DFT results

We ran TASK on S2V (R3m) (same cell size and shape as TaS2) and found that its average DOS within approximately ±0.2 eV of the Fermi level is 0.226 states/eV per atom, its spin polarization ratio near the Fermi energy is 97.04 % and its largest local magnetic moment (spin contribution) is 1.365 μ_B. We ran PBEsol on InN2Y3 (P6_3/mmc) (at a pressure of 16 GPa) and found that its cell volume per atom is 16.4 Å^3/atom. When Al2Co4CrOs (R-3m) is calculated with HSE12, the magnetic moment is 1.17 μB per atom. When GaInSeTe (P-6m2) is calculated with rev-vdW-DF2, the E_form is -0.36 eV atom⁻¹. When HgZnSe2 (Cm) (-1.5% uniaxial strain along [11-20]) is calculated with HSE06, the lattice parameter a is 7.193 Å, the unit-cell parameter b is 4.199 Å, the lattice constant c is 7.306 Å, the density ρ is 6.744 g/cm³, the average nearest-neighbor distance is 2.517 Å and the shortest Se–neighbor distance in the first coordination shell is 2.458 Å. We ran SevenNet-0 (machine-learned potential) on Ge2Mg3O6Zn (P4mm) (remark: doubtful: it includes the strain energy of another functional's geometry) and found that its E_form is -1.65 eV atom⁻¹. We ran HSE06 on CrGaPt (P3m1) and found that its theoretical band gap is 0.00 eV. We ran vdW-DF3-opt1 on CaLa3Pt2Si2 (P-1) (remark: doubtful: it includes the strain energy of another functional's geometry) and found that its E_form is -0.88 eV atom⁻¹. We ran r2SCAN on Ge2Hf3 (P4/mbm) (at a pressure of 10 GPa) and found that its relative volume change is -6.121 %. We ran AM05 on Ca3YPt4 (I4/mmm) (remark: doubtful: it includes the strain energy of another functional's geometry) and found that its E_form is -0.86 eV atom⁻¹. We ran PBEsol on GeLi2Sn3Te6 (C2/m) and found that its average DOS within approximately ±0.4 eV of the Fermi level is 0.346 states/eV per atom. When CsGaO2 (Fd-3m) is calculated with r2SCAN, the cell volume per atom is 18.6 Å^3/atom. We ran PET-OMat-S (machine-learned potential) on Se2Sn5Te3 (Immm) and found that its cell volume per atom is 30.8 Å^3/atom. When BeMgP4PbSn (I-4) is calculated with r2SCANh, the theoretical band gap is 1.33 eV. We ran TASK on CuIn2S4V (Amm2) and found that its magnetic moment is 0.25 μB per atom. We ran HSE06 on AlAs3Ga4Sb2 (Imm2) and found that its cell volume per atom is 25.2 Å^3/atom. We ran PET-OMat-S (machine-learned potential) on Cu2MnSSe3Si (Cm) (same cell size and shape as Cu2CdSiSSe3) and found that its bulk modulus B is 53 GPa. We ran PBEsol on O15SrV10 (Cmce) (+3% axial strain in the [010] direction) and found that its magnetic moment is 0.23 μB per atom. When MgMn2SSe2 (Imm2) is calculated with PBEsol+DMFT (remark: not the ground state), the maximum long-time d-shell magnetic moment in the paramagnetic phase is 4.823 μ_B and the max. d-shell μ_inst is 4.841 μ_B. We ran LDA on CrMo2N2Nb (P4mm) and found that its magnetic moment is 0.27 μB per atom. When C24H12 (P2_1/c) (at a pressure of 3 GPa) is calculated with r2SCAN+D3(BJ), the cell volume per atom is 8.2 Å^3/atom. In the lab, C24H12 (P21/c) at ambient pressure shows a volume of 9.85 Å³/atom (diffraction). We ran r2SCAN on palmierite-type Ba3O8V2 (+0.5% axial strain in the [1-100] direction) and found that its lattice constant c is 21.32 Å, its density ρ is 5.144 g/cm³, its average nearest-neighbor distance is 1.932 Å, its shortest V–neighbor distance in the first coordination shell is 1.703 Å, its d_max from V to its first coordination shell is 1.722 Å and its mean lateral strain ε_lat is -0.143 %. In experiments on unstrained Ba3O8V2 (R-3m), the density is 5.14 g/cm³. In experiments on unstrained Ba3O8V2 (Sr3(PO4)2 type, R-3m), a = 5.762, c = 21.29 Å (single crystal, X-ray diffraction). We ran PBEsol on ErLaMg2 (Fm-3m) (remark: doubtful: the run may have ended in a false, metastable or unconverged electronic or spin state) and found that its average DOS within approximately ±0.2 eV of the Fermi level is 5.420 states/eV per atom, its Fermi-surface average of v_F is 0.640 10⁵ m/s and its spin polarization ratio near the Fermi energy is -79.71 %. When CuFe3PtNi (Pm) is calculated with vdW-DF2 (remark: doubtful: it includes the strain energy of another functional's geometry), the E_form is 0.10 eV atom⁻¹.